Calculated properties

DFT-PBE run on Ni-Cu compound NiCu₂ (space group Fm3̄m), Al replacing Ni, on 1 of 8 sublattice sites (remark: doubtful: the moment doesn't fit the electron count, so bands are partly filled on this k-mesh) finished: calculated energy of the lowest unoccupied state relative to the highest occupied state = 0.000 eV
PBE+D3 run on chalcopyrite MgSnAs2 (space group I-42d), (110) surface, 4.3 Å film (remark: doubtful: it includes the strain energy of another functional's geometry) finished: surface energy γ = 0.64 J/m²
PET-OMat-S (machine-learned potential) run on InGa₂AlO₆ (indium gallium aluminum oxide) (space group R3), neutral Ga monovacancy (site 1 of 2), 40 atoms per supercell, pure elements as reference finished: formation energy E_f = 8.14 eV
PBE+D3(BJ) run on TaSnSe₄ (tantalum tin selenide) (space group P3̄m1), neutral Se monovacancy (next to 3 Ta), 24 atoms per supercell, pure elements as reference finished: formation energy E_f = 2.63 eV
PET-OMat-S (machine-learned potential) run on AlGa₃As₄ (aluminum gallium arsenide) (space group Pm3̄m), neutral As antisite on the Al site, 32 atoms per supercell, pure elements as reference finished: formation energy E_f = 0.69 eV
rev-vdW-DF2 run on Ga₂S₂Se (space group Cc), (010) face, 6.6 Å thick film (remark: doubtful: it includes the strain energy of another functional's geometry) finished: surface energy γ = 0.46 J/m²
DFT-PBE run on Ir-Au-In compound IrAuIn₄ (space group R3̄m) finished: mean atomic volume = 23.3 Å3/atom
DFT-r2SCAN run on HfTi₂N₃ (hafnium titanium nitride) (space group P2/m) finished: D(E) averaged from about 0.4 eV below to about 0.4 eV above EF = 0.388 states/eV per atom
DFT-PBE run on diamond cubic Si (space group Fd-3m), (111) surface, 15.8 Å film, hydrogen-capped finished: VBM depth below vacuum = 4.75 eV
DFT-r2SCAN run on W₂MoSi₆ (tungsten molybdenum silicide) (space group C2/m), (001) face, 13.4 Å thick film finished: surface energy γ = 2.94 J/m²
PET-MAD-S 1.6 (machine-learned potential) run on WSSe (space group P3m1), neutral S monovacancy (site 4 of 4), 36 atoms per supercell, pure elements as reference (remark: doubtful: it includes the strain energy of another functional's geometry) finished: formation energy E_f = 3.61 eV
HSEsol run on GaY3N4 (space group P3m1), neutral N vacancy (site 3 of 4), 32-atom cell (remark: doubtful) finished: net spin magnetic moment per cell = 0.500 μB, largest local magnetic moment (spin contribution) = 0.049 μB
MACE-MPA-0 (machine-learned potential) run on Sr₂TiSnO₆ (strontium titanium tin oxide) (space group I4/m) finished: formation enthalpy = -2.83 eV/atom
WC run on BaCa₂PAs (space group P4mm), Te replacing P, on 1 of 6 sublattice sites (remark: doubtful: it includes the strain energy of another functional's geometry) finished: energy of substitution = 0.36 eV
DFT-r2SCAN run on α-AuTi3 (space group Pm-3m), (111) surface, 9.3 Å film finished: vacuum work function = 4.32 eV
DFT-PBE run on MnP-type nickel monosilicide, (100) face, 12.8 Å thick film finished: surface energy γ = 2.15 J/m²
DFT (LDA) run on Ga₂Al₃P₂As₃ (space group Cm) finished: hole effective mass (harmonic mean over directions) = 0.218 m_e
DFT (LDA) run on V₂S₂SeTe (space group P3m1), neutral vanadium monovacancy (next to 6 S), 36 atoms per supercell, pure elements as reference (remark: doubtful: it includes the strain energy of another functional's geometry) finished: formation energy E_f = 4.86 eV
DFT (LDA) run on 3C-silicon carbide (space group F4̄3m), neutral Si monovacancy, 54-atom host supercell, C-rich regime (remark: doubtful: it includes the strain energy of another functional's geometry) finished: formation energy E_f = 7.36 eV
DFT (LDA) run on yttrium monoxide (space group Fm3̄m) (remark: doubtful: it includes the strain energy of another functional's geometry) finished: formation enthalpy = -3.28 eV/atom
PBE+D3(BJ) run on Pb₃SnO₄ (lead tin oxide) (space group Pm) finished: mean interlayer spacing ⟨d⟩ = 5.800 angstrom
HSE06@PBE run on theta-Al2O3 (space group C2/m) finished: calculated minimum direct band gap = 6.892 eV [experimental value: Al2O3 (R-3c): band gap 8.8 eV]
PBE0@PBE run on Zn₂SSe (space group Pmc2₁), (010) face, 13.7 Å thick film finished: calculated electronic band gap = 3.38 eV
DFT (LDA) run on MgZnO₂ (magnesium zinc oxide) (space group P3m1), neutral Mg monovacancy (site 3 of 3), 48 atoms per supercell, pure elements as reference (remark: doubtful: it includes the strain energy of another functional's geometry) finished: formation energy E_f = 8.77 eV